Calculated properties

Crystal & Symmetry & Functional & Volume [Å³ per atom] & observed \\
\hline
Cs$_2$H & Pbcn & r²SCAN+rVV10 & 47.4 & - \\
CaNiCo2O6 & C2/m & r²SCAN+rVV10 & 10.9 & - \\
Zn$_3$Mn$_3$GeReN$_8$ & R3m & r²SCAN & 11.9 & - \\
HfGeO4 & I41/amd & r²SCAN & 11.6 & HfGeO4 (I41/a): volume = 10.34 Å³/atom (diffraction) \\